According to PBEsol, monoclinic NiWO4 (space group P2/c) (spin-restricted) has a volume of 10.2 Å^3/atom. When NiWO4 (P2/c) is measured, the volume is 10.65 Å³/atom (diffraction). According to PBE+D3(BJ), MgPb (space group P4/mmm) (+3.6% biaxial strain in the (001) plane) has a volume of 25.1 Å^3/atom.